First-principles data

compound & space group & system & theory & result & expt. \\
\hline
Sn3SiO8 & Cmmm & +3% uniaxial strain along [001] & HSE06@PBE & theoretical smallest direct gap 2.512 eV & - \\
MnP-type NiSi & - & ε_biax = +1.2% in the (100) plane & PET-OMAD-S (machine-learned potential) & volume 12.0 Å³ per atom & unstrained NiSi (Pnma): volume = 12.10 Å³/atom (diffraction) \\
cubic AlSb & F4̄3m, no. 216 & - & DFT-PBEsol & bulk modulus 50 GPa & bulk modulus = 57 GPa (zincblende, EDXD) \\
hexagonal N₂NbTa & P6̄m2, no. 187 & - & PET-OMAD-S (machine-learned potential) & lowest optical phonon at the zone centre (negative if imaginary) 162.4 cm⁻¹ & - \\